Calculated properties

| Compound | Symmetry | Case | Method | Remark | Result | lab value |
|---|---|---|---|---|---|---|
| CoIr2SeS3 | R-3m | (0001) slab | r2SCAN+rVV10 | - | specific surface energy 1.24 J m-2 | - |
| ZnBeO2 | I-42d | temperature: 300 | DFT (r2SCAN) | - | lattice thermal conductivity κL in the c direction at room temperature from the phonon BTE with the r2SCAN functional 23.45 W m⁻¹ K⁻¹ | - |
| MgNiO2 | P4/mmm | - | HSE06, on the structure from r2SCAN+U | - | electronic dielectric constant 4.08 | - |
| Lu2CuO4 | I4/mmm | - | r2SCAN+U | - | cell volume per atom 11.7 Å³/atom | - |
| Pt2SeS | P-4m2 | - | DFT (r2SCAN) | - | shear modulus 30 GPa; Young's modulus 83 GPa | - |
| FeCr2Te4 | C2/m | - | DFT (r2SCAN) | - | formation energy -0.31 eV/atom | - |
| Cu2OF2 | C2/c | - | hybrid DFT (HSE06) | - | cell volume per atom 11.4 Å³/atom | - |
| HgZrHSCl | P3m1 | - | r2SCAN+rVV10 | - | shear modulus 18 GPa; Young's modulus 46 GPa | - |
| MgAl2SiN4 | Pmn21 | - | hybrid DFT (HSE06) | - | cell volume per atom 10.5 Å³/atom | - |
| GeSb2I2 | R-3m | - | hybrid DFT (HSE06) | - | electron complexity factor (HSE06) 6.7; smallest principal electron effective mass (HSE06) 0.23 m₀; me* (HSE06, heaviest direction) 0.26 m₀; minimum vertical separation between the two lowest conduction bands near the CBM (HSE06) 0.46 eV; assured electron complexity factor (HSE06) 5.2; assured conduction-band density of states effective mass at the HSE06 level 0.69 m₀ | - |
| (H3O)NO3 | Pna21 | - | r2SCAN+rVV10 | - | bulk modulus B0 18 GPa | - |
| YOF | Pbca | - | DFT (r2SCAN) | - | cell volume per atom 13.8 Å³/atom | YOF (R-3m): volume = 13.10 Å³/atom (diffraction) |
| GaBCH3F3 | P-3m1 | (11-21) surface | r2SCAN+D4 | perhaps lowered by a distortion | specific surface energy 0.04 J m-2 | - |
| V5MoSi2 | P-4m2 | - | DFT (r2SCAN) | - | mass density 6.46 g/cm^3; E_hull (compound itself excluded from the hull) 2 meV/atom; E_coh 5.29 eV/atom; total density of states (TDOS) at EF 1.12 per eV per atom | - |
| zincblende BeSe | F-43m | temperature: 300 | DFT (r2SCAN) | - | lattice thermal conductivity κL in the c direction at room temperature from the phonon BTE with the r2SCAN functional 99.98 W m⁻¹ K⁻¹; κL(isotopically pure)/κL(natural) − 1 (r2SCAN, 300 K) 139.3 % | - |
| realgar (As4S4) | - | - | r2SCAN+rVV10 | - | formation energy -0.16 eV/atom | formation enthalpy = -138.1 kJ/mol (298.15 K, derived from fluorine bomb calorimetry) |